{"compound": "triclinic Cd2SiGePAs3", "space_group": "P1", "method": "r²SCAN", "mean electron mass [electron masses]": 0.07}
{"compound": "Sr2NiCuSb2", "space_group": "P-6m2", "system": "-1.2% biaxial strain in the (0001) plane", "method": "MACE-MPA-0 (machine-learned potential)", "lowest optical phonon at the zone centre (negative if imaginary) [cm⁻¹]": 61.35}
{"compound": "rhombohedral YScIn2N4", "space_group": "R-3m", "method": "PET-OMat-S+D3(BJ) (machine-learned potential)", "shear modulus (Hill average) [GPa]": 91.92, "Young's modulus (Hill average) [GPa]": 234.2, "elastic constant C11 [GPa]": 329.3, "elastic constant C12 [GPa]": 107.8, "elastic constant C13 [GPa]": 93.44, "elastic constant C33 [GPa]": 306.3}
{"compound": "monoclinic Sc2Ti2O7", "space_group": "C2/m", "method": "PBE0", "computed smallest direct gap [eV]": 6.333}
{"compound": "orthorhombic Au3SnSb2", "space_group": "Fmmm", "method": "r2SCAN+SOC", "volume [Å³ per atom]": 23.0}
{"compound": "rhombohedral KZn2Cd2As3", "space_group": "R-3m", "method": "PBEsol", "computed band gap [eV]": 0.00}
{"compound": "orthorhombic Sb2S5", "space_group": "Fdd2", "method": "BLYP", "computed smallest direct gap [eV]": 1.996}
{"compound": "trigonal NaIrTe2", "space_group": "P-3m1", "method": "PET-OMAD-S (machine-learned potential)", "elastic constant C44 [GPa]": 21.14, "Poisson's ratio (Hill average)": 0.278, "longitudinal speed of sound in a polycrystal [km/s]": 3.372, "transverse speed of sound in a polycrystal [km/s]": 1.868, "elastic Debye temperature [K]": 212.3}
{"compound": "Mo4ZnSiC2", "space_group": "P-6m2", "method": "PBEsol", "remark": "doubtful: the average over energy may be far from the value at the Fermi level itself, and can even change the other way", "density of states within about 0.2 eV of the Fermi level [states/eV per atom]": 0.467}
{"compound": "trigonal B3PAsSb", "space_group": "P3m1", "method": "HSE06", "computed band gap [eV]": 1.06}
{"compound": "trigonal InGaBP3", "space_group": "P3m1", "system": "(0001) plane strained biaxially by +1%, remaining dimensions unchanged", "method": "MACE-MPA-0 (machine-learned potential)", "energy relative to the unstrained cell [meV/atom]": 1.869, "mean in-plane stress, positive in tension [GPa]": 1.524}
{"compound": "rhombohedral YAlO3", "space_group": "R32", "method": "PET-OMAD-S (machine-learned potential)", "elastic constant C44 [GPa]": 82.79, "Poisson's ratio (Hill average)": 0.307, "longitudinal speed of sound in a polycrystal [km/s]": 7.781, "transverse speed of sound in a polycrystal [km/s]": 4.106, "elastic Debye temperature [K]": 608.5, "experiment": "YAlO3 (Pnma): longitudinal speed of sound = 8.127 km/s (isotropic value from measured K); YAlO3 (perovskite structure, Pnma): transverse speed of sound = 4.57 km/s (polycrystal)"}
{"compound": "NiAs-type ScTe", "system": "biaxially strained by -1% in the (11-20) plane", "method": "r²SCAN", "remark": "doubtful", "mean Fermi velocity [10⁵ m/s]": 2.970}
{"compound": "rhombohedral Be2Zn3S5", "space_group": "R3m", "method": "r²SCAN", "mean electron mass [electron masses]": 0.42}
{"compound": "tetragonal Hf2Zr2O", "space_group": "P4/mmm", "method": "SevenNet-0 (machine-learned potential)", "energy of formation [eV per atom]": -1.04}
{"compound": "Ir3Au", "space_group": "R-3m", "system": "+2% biaxial strain in the (0001) plane", "method": "SevenNet-0 (machine-learned potential)", "remark": "without LO-TO splitting", "top optical phonon [cm⁻¹]": 150}
{"compound": "tetragonal Mg2HgO3", "space_group": "P4_2/mmc", "method": "r2SCANh", "volume [Å³ per atom]": 16.8}
{"compound": "rhombohedral BiInO3", "space_group": "R3c", "method": "r2SCAN50", "computed band gap [eV]": 7.62}
{"compound": "trigonal SrMg2N2", "space_group": "P-3m1", "method": "vdW-DF", "volume [Å³ per atom]": 15.3}
{"compound": "trigonal TiVCSi", "space_group": "P-3m1", "method": "optB88-vdW", "volume [Å³ per atom]": 12.2}
{"compound": "tetragonal TiTaMg2", "space_group": "P4/mmm", "system": "with the lattice vectors of TiTaIn2", "method": "r2SCAN+rVV10", "net moment [μB per atom]": 0.30}
{"compound": "tetragonal Ta2NbW3", "space_group": "P4/mmm", "method": "PET-OMat-S (machine-learned potential)", "highest zone-centre vibration of the computed cell [cm⁻¹]": 234.6}
{"compound": "cubic RuNiMgGa", "space_group": "F-43m", "system": "with the lattice vectors of RuNiZnGa", "method": "PBEsol", "lowest optical phonon at the zone centre (negative if imaginary) [cm⁻¹]": 208.4}
{"compound": "cubic Bi2Ir", "space_group": "Fm-3m", "method": "revTPSS", "volume [Å³ per atom]": 24.5}